DFT results

compound	symmetry	system	functional	atomic volume [Å^3/atom]	experiment
ZnTe	-	under 1 GPa pressure	RPBE	30.1	ZnTe (F-43m) at ambient pressure: volume = 28.22 Å³/atom (diffraction)
Pd2Ni7Sn3	P3m1, #156	-	PBEsol	13.3	-
Fe3ZnSi6	R-3m, #166	-	PBE	13.9	-
PbHfO3	Amm2, #38	-	MACE-MPA-0 (machine-learned potential)	14.6	PbHfO3 (Pbam): volume = 14.12 Å³/atom (diffraction)
Cu2RhPt	P3m1, #156	-	MACE-MPA-0 (machine-learned potential)	13.7	-
HfZrTiN3	P3m1, #156	(0001) plane strained biaxially by -0.5%	PBEsol	10.8	-
TiSi3O8	R3m, #160	-	rigid-ion Morse (force field)	18.5	-
MoSn2S6	C2/m, #12	(001) plane strained biaxially by -2.4%	rev-vdW-DF2	20.7	-
In2GaAlP4	R3m, #160	-	GFN1-xTB (tight binding)	23.9	-
La3Si2N3O4	Immm, #71	(001) plane strained biaxially by +2.25%	PBE	12.3	-
HfVSi4	Amm2, #38	under 5 GPa pressure	SevenNet-0 (machine-learned potential)	14.3	-
ZrSi3C2Ge2	Cmm2, #35	under 5 GPa pressure	PET-OMat-S (machine-learned potential)	15.8	-